- (11-20) MoWTa surface (space group P3m1), 9.1 Å film: GGA-PBEsol density of states within about 0.2 eV of the Fermi level 0.732 states/eV per atom
- SnO2 (space group P3221), (0001) surface, 8.5 Å film: GGA-PBE ionization potential 7.52 eV [lab value: SnO2 (P42/mnm): ionisation energy 7.9 eV (valence band maximum relative to vacuum)]
- (11-20) CuTa surface (space group R-3m), 9.7 Å film: GGA-PBE theoretical band gap 0.00 eV
- TiN (space group I4/mmm), under -0.75% of biaxial strain in the (001) plane: LAK density of states within about 0.4 eV of the Fermi level 0.398 states/eV per atom
- SnHfO3 (space group R-3), sheet, 1 layer: DFT-LDA (remark: doubtful: it includes the strain energy of another functional's geometry) formation energy -2.78 eV/atom
- BiGaO3 (space group R3c): GGA-PBE formation energy -1.46 eV/atom
- LaYAl2O6 (space group R32), neutral Al vacancy, 40-atom cell, from the pure elements: GGA-PBE (remark: doubtful: it includes the strain energy of another functional's geometry) formation energy 11.75 eV
- Ga2NP (space group R3m), sulfur replacing nitrogen, 1 in 7: DFT-LDA (remark: doubtful: it includes the strain energy of another functional's geometry) substitution energy -0.77 eV
- LiNbO3-type MgSiO3: GGA-PBE bulk modulus 214 GPa [lab value: MgSiO3 (ilmenite): bulk modulus 212 GPa (isothermal)]
- AgSe (space group F-43m), (110) surface, 12.4 Å film: PET-MAD-S 1.6 (machine-learned potential) surface energy 0.33 J/m2
- GaIn2B3N6 (space group P-6): r2SCAN+rVV10 (remark: doubtful: it includes the strain energy of another functional's geometry) formation energy -0.40 eV/atom
- rhombohedral WS2, free-standing 2D crystal, 2 layers: HSE (remark: doubtful) ionization potential 5.63 eV [lab value: WS2 (R3m): ionisation energy 5.74 eV (film, 1 layer)]
- GaN: GGA-PBEsol shear modulus (Hill average) 107.2 GPa, Young's modulus (Hill average) 270.3 GPa, elastic constant C11 344.5 GPa, elastic constant C12 128.2 GPa, elastic constant C13 92.82 GPa, elastic constant C33 381.4 GPa [lab value: shear modulus 121 GPa (wurtzite, single crystal, indentation), Young's modulus 323 GPa (single crystal, 298 K), C11 390 GPa (wurtzite), C12 145 GPa (wurtzite, single crystal, bulk), C13 106 GPa (single crystal, 300 K), C33 398 GPa (wurtzite, single crystal, bulk)]
- (001) rock-salt HfN surface, 13.5 Å film: r²SCAN surface energy 1.63 J/m2
- YIn2GaN4 (space group Cm), (010) surface, 5.4 Å film: GGA-PBE ionization potential 4.45 eV
- AuAlSn2 (space group P-3m1): GGA-PBEsol theoretical band gap 0.00 eV
- P-AuBr, free-standing 2D crystal, 4 layers: PBEsol+D3(BJ) ionization potential 5.28 eV
- CdI2-type HfSe2, free-standing 2D crystal, 3 layers: DFT-LDA theoretical smallest direct gap 1.227 eV [lab value: bulk HfSe2 (1T, P-3m1): smallest direct gap 2.02 eV (reflectivity)]
- (110) HgSr surface (space group Pm-3m), 11.4 Å film: RPBE work function 1.03 eV
- ordered Ta0.75Nb0.25N (space group C2): GGA-PBE density 13.13 g/cm³, mean distance to the nearest neighbour 2.222 Å, lattice constant a 4.121 Å, lattice constant b 10.30 Å, lattice constant c 4.121 Å, β of the conventional cell 90.03 °
- In2AlSb3 (space group I-4m2), (100) surface, 9.1 Å film: rSCAN theoretical band gap 0.97 eV
- (110) RuTiTe surface (space group F-43m), 8.6 Å film: GLLB-SC theoretical band gap 0.57 eV
- (010) AlGa3N3P surface (space group Cm), 8.3 Å film: r²SCAN mean distance to the nearest neighbour 1.942 Å, distance between the film's outermost nuclei 7.979 Å, shortest distance between two atoms 1.817 Å
- TiZr2Hf2N5 (space group C2/m), neutral vacant nitrogen site (next to 2 Hf, 1 Ti and 3 Zr), 30-atom cell: GGA-PBEsol density of states within about 0.4 eV of the Fermi level 0.369 states/eV per atom
- Fe3Ni2 (space group P4/mmm), Co substituting for Fe (site 3 of 4), 8.33% Co: GGA-PBEsol (remark: doubtful) density of states within about 0.4 eV of the Fermi level 0.880 states/eV per atom, spin polarisation near the Fermi level -21.53 %, net spin moment of the cell 33.67 μB
- Al2CrMnO4Cl4 (space group Fmm2): LDA+U magnetic moment 0.58 μB/atom
- Ge2SSe (space group Pmc21), sheet, 1 layer: rev-vdW-DF2 electron affinity 3.48 eV
- La3ScGe3 (space group P-6m2): PET-OMAD-S (machine-learned potential) (remark: doubtful: it relaxed to a cell whose proportions differ from the given one's by over 8%) formation energy -0.71 eV/atom
- (110) Al3PN2 surface (space group Cmc21), 15.1 Å film: GGA-PBE ionization potential 5.67 eV
- PtSTe (space group P3m1): optB88-vdW density of states within about 0.4 eV of the Fermi level 0.247 states/eV per atom
- MoHfS4 (space group Pm), free-standing 2D crystal, 1 layer: PBE+D3(BJ) mean distance to the nearest neighbour 2.448 Å, height between the outermost atoms 3.176 Å, lattice constant a 3.298 Å, lattice constant b 5.835 Å
- BiSb3Se4Te2, free-standing 2D crystal: GGA-PBEsol lattice constant a 4.100 Å, lattice constant b 7.112 Å, height between the outermost atoms 7.187 Å